Cu3Au-type NaPb3; r2SCAN; formation energy -0.2 eV per atom
ScZrNi2Al4 (space group Amm2); r2SCAN; formation energy -0.7 eV per atom
Mg2Ag7Sn2Bi (space group Cmmm); r2SCAN; formation energy 0.0 eV per atom
CsLiPu2Se4 (space group Cmcm); r2SCAN+rVV10; formation energy -1.8 eV per atom
C8H11NO7 (space group P-1); r2SCAN+rVV10; formation energy -0.7 eV per atom
CaRhBi2 (space group Cmcm); r2SCAN+rVV10; formation energy -0.5 eV per atom
CsTl2MoBr6 (space group P21/c); r2SCAN+U+rVV10; formation energy -1.1 eV per atom
RbRhSeS (space group R3m); r2SCAN; formation energy -0.9 eV per atom
TiPt6Sb (space group P4/mmm); r2SCAN; formation energy -0.5 eV per atom
Zn3Ga (space group I4/mmm); r2SCAN; formation energy 0.1 eV per atom
CaZrO3 (space group P4mm); r2SCAN; formation energy -3.5 eV per atom [experimental value: CaZrO3 (Pnma): formation enthalpy -1767 kJ/mol, or -3.662 eV/atom (298 K, Kubaschewski's thermochemical tables)]
Cs2BeCrSe4 (space group Fddd); r2SCAN+rVV10; formation energy -1.1 eV per atom
Zn7Ga (space group I4/mmm); r2SCAN; formation energy 0.0 eV per atom
SrCa3Se4 (space group Cmmm); r2SCAN+rVV10; formation energy -2.3 eV per atom
Fe6OF11 (space group P1); r2SCAN+U; formation energy -2.4 eV per atom
KIrF6 (space group R-3); r2SCAN; formation energy -2.1 eV per atom
Li7(NH)3(NH2) (space group Pna21); r2SCAN; formation energy -0.6 eV per atom
Ni8BP2 (space group C2/m); r2SCAN; formation energy -0.3 eV per atom
V6Cr5Ni (space group Immm); r2SCAN; formation energy 0.0 eV per atom
FeTaSe2 (space group P21/c); r2SCAN+rVV10; formation energy -0.6 eV per atom
ZrIrPdGa (space group F-43m); r2SCAN; formation energy -0.8 eV per atom
La2Rh4InGa3 (space group P-4m2); r2SCAN; formation energy -0.8 eV per atom
Cu2PuO2(PO4)2 (space group C2/m); r2SCAN; formation energy -2.1 eV per atom
Ni4GaGe3 (space group Cm); r2SCAN; formation energy -0.3 eV per atom